First-principles data

orthorhombic tridymite (SiO2) (C222_1), +4.5% uniaxial strain along [010], other dimensions held by HSE06+D3(BJ)-ATM => calculated direct gap E_g,dir 7.209 eV; vs experiment: unstrained SiO2 (P42/mnm): optical gap = 8.75 eV (single crystal, 290 K, optical absorption threshold)
Al1 In1 O3 (Cm), -3% biaxial strain in the (001) plane by PBE0@PBE => calculated direct gap E_g,dir 4.260 eV
C3 Ge1 Si4 (P6_3mc), -4.5% uniaxial strain along [0001] by HSE => calculated direct gap E_g,dir 0.283 eV
S3 Sb2 (C2/m), -1.5% uniaxial strain along [100] by PBE0@PBE => calculated direct gap E_g,dir 2.124 eV; vs experiment: unstrained S3 Sb2 (Pnma): smallest direct gap = 1.72 eV (single crystal, direct, optical absorption)
SrSnO2 (P4mm) by HSE06@PBE => calculated direct gap E_g,dir 1.783 eV
Li3NbS4 (P-43m) by BLYP => calculated direct gap E_g,dir 2.893 eV
S2 Se3 Te1 Zn6 (Cm), -2.4% uniaxial strain along [010] by HSE06@PBE => calculated direct gap E_g,dir 1.896 eV
ordered Zn1.5Cd0.5SnO4 (Pm) by PBEsol0 => calculated direct gap E_g,dir 2.937 eV
cubic CsO4Cl (F-43m), +3.6% biaxial strain in the (111) plane, other dimensions held by HSE06@PBE => calculated direct gap E_g,dir 7.019 eV
Sr2ZnN2 (I4/mmm) by DFT-LDA => calculated direct gap E_g,dir 0.778 eV
Hf1 S2 Se2 Sn1 (P3m1), -3.6% biaxial strain in the (0001) plane by PBE+D3(BJ) (remark: doubtful: the gap is so narrow that the bands may be crossed or inverted) => calculated direct gap E_g,dir 0.963 eV
Ga2AlN3 (P3m1) by GGA-PBE => calculated direct gap E_g,dir 2.148 eV; vs experiment: Ga2AlN3 (alloy, P63mc): band gap = 4.09 eV (film, photoluminescence peak)